Calculated properties

Compound & Space group & System & Functional & Formation energy [eV/atom] & experimental value \\
\hline
CoSc$_{2}$ & I4/mcm, No. 140 & - & PBEsol & -0.3 & formation enthalpy = -80.2 kJ/mol (give or take 0.02, by direct synthesis calorimetry) \\
HgMg$_{2}$Se$_{3}$ & Cc, No. 9 & - & r2SCAN & -1.1 & - \\
CsIn5S8 & C2/m & - & r2SCAN+rVV10 & -0.9 & - \\
Mn2Al2As & C2/m & - & r2SCAN & -0.1 & - \\
Rb$_{5}$As$_{2}$Br$_{2}$ & C2/m, No. 12 & - & r2SCAN+rVV10 & -1.1 & - \\
Bi$_{2}$Sc$_{3}$Se & Fddd, No. 70 & - & r2SCAN+rVV10 & -1.2 & - \\
ScZr15Si16 & Cm & - & r2SCAN & -1.0 & - \\
FeWP & Pnma, No. 62 & - & r2SCAN & -0.3 & - \\
Ag16InAl8B7S32 & I-4 & - & B3LYP & -0.7 & - \\
AlCd$_{2}$AgTe$_{4}$ & I$\bar{4}$2m, No. 121 & - & r2SCAN & -0.5 & - \\
cobalt chromate & Cmcm, No. 63 & - & r2SCAN+U & -1.6 & - \\
MnNa$_{2}$O$_{3}$ & C2/m, No. 12 & - & r2SCAN+rVV10 & -2.0 & - \\
Fe$_{2}$Mg$_{2}$Ge$_{2}$N & C2/m, No. 12 & no spin & r2SCAN & -0.1 & - \\
Ag$_{15}$Ti & P4/mmm, No. 123 & - & r2SCAN & 0.0 & - \\
YAsTe & Pnma, No. 62 & - & r2SCAN+rVV10 & -1.4 & - \\
WTi$_{2}$O$_{6}$ & P$\bar{3}$1m, No. 162 & - & r2SCAN & -2.8 & - \\
chalcopyrite silver aluminum selenide & - & - & HSE06+D3 & -0.7 & - \\
Cs2S2O6 & P63mc & - & r2SCAN & -1.8 & - \\
half-Heusler NiYSb & - & - & r2SCAN & -1.0 & - \\
Ga$_{2}$La & P6/mmm, No. 191 & - & r2SCAN & -0.8 & formation enthalpy = -207 kJ/mol (298.15 K, liquid gallium solution calorimetry) \\
NaTa3O8 & C2/c & - & r2SCAN & -3.0 & - \\
Au2Al2TeSe3 & C2 & - & r2SCAN+rVV10 & -0.5 & - \\
Ir$_{6}$LaSi$_{4}$ & P$\bar{6}$m2, No. 187 & - & r2SCAN & -0.9 & - \\
BaLa2F8 & C2/m & - & r2SCAN+rVV10 & -4.4 & - \\